| compound | space group | theory | result | measured |
|---|---|---|---|---|
| BaTeO3 (barium tellurite) | Pnma | HSE | calculated least direct gap 4.41 eV; calculated band gap with spin-orbit coupling 4.38 eV; calculated least direct gap with spin-orbit coupling 4.38 eV | BaTeO3 (P21/m): smallest direct gap = 3.8 eV (powder, diffuse reflectance), band gap = 3.7 eV (powder, diffuse reflectance) |
| ScSe (scandium monoselenide) | P63/mmc | r²SCAN | shear modulus 52.6 GPa; Young's modulus 131 GPa; Poisson ratio 0.25; density 4.98 g/cm³; hydrostatic bulk modulus 85.3 GPa; universal anisotropy index 0.62 | - |
| Cs2SF6 | P-3m1 | r2SCAN shifted to the HSE06 gap | onset of direct absorption at 1 per μm 5.27 eV; calculated onset above band gap 0.31 eV; onset of direct absorption at 10 per μm 5.28 eV; direct absorption at 589 nm 0.00 per μm; efficiency of an ideal solar cell 0.5 μm thick by direct absorption 0.0 % | - |
| Tl3Ba2PaS6 | C2/m | r2SCAN+rVV10 | elastic constant (C46) 9.0 GPa | - |
| C16H12N4S2 | P-1 | HSE | calculated least direct gap 2.70 eV; calculated band gap with spin-orbit coupling 2.70 eV | - |
| Ti4AgGaC2 | P63/mmc | r²SCAN | site moments (Ag) 0.08 μB | - |
| V4O5(PO4)2 | P1 | r2SCAN+U | elastic constant (C24) -2.6 GPa; elastic constant (C25) 5.1 GPa; elastic constant (C26) -28.3 GPa; elastic constant (C34) -13.3 GPa; elastic constant (C35) 15.1 GPa; elastic constant (C36) 13.3 GPa | - |
| Ba3Co(CN)3 | P63/m | r2SCAN shifted to the HSE06 gap | refractive index at 589 nm (across c) 4.16; refractive index at 589 nm (along c) 2.80 | - |
| BP (boron phosphide) | R-3m | r²SCAN | electron mass (in the ab plane) 0.42 m_e; electron mass (along c) 0.25 m_e | BP (zincblende, F-43m): electron mass = 0.67 m_e (300 K) |
| MgAl | P4/mmm | r²SCAN | unscreened plasma energy of free electrons 9.50 eV; least unscreened plasma energy over polarisations 8.89 eV; lowest plasmon 13.43 eV; plasmonic quality −ε1/ε2 at 633 nm 0.84; sunlight absorbed by an opaque piece 18 %; daylight through a 10 nm film 10 % | - |
| TaRuB | Pmma | r²SCAN | volume 12 Å³ per atom | - |
| CdGaON | Pca21 | r²SCAN | quadrupole coupling size (N) 0.120 MHz; highest NQR line (N) 0.109 MHz | - |
| HgNO2 (mercurous nitrite) | P21/c | HSE | calculated least direct gap 3.32 eV; calculated band gap with spin-orbit coupling 3.22 eV; calculated least direct gap with spin-orbit coupling 3.30 eV | - |
| La6Co2Ag | Immm | r²SCAN | electrons per atom (filled shells, La 5d) 2.3; band centre from the Fermi level (filled shells, La 5d) -1.44 eV; electrons per atom (filled shells, La 4f) 0.2; band centre from the Fermi level (filled shells, La 4f) -1.25 eV; electrons per atom (filled shells, Co 3d) 7.9; band centre from the Fermi level (filled shells, Co 3d) -1.60 eV | - |
| MgIrIn4 | I4/mcm | r²SCAN | quadrupole coupling size (In) 214 MHz; highest NQR line (In) 34.1 MHz | - |
| CaFeRhC2 | I-4m2 | r²SCAN | volume 13 Å³ per atom | - |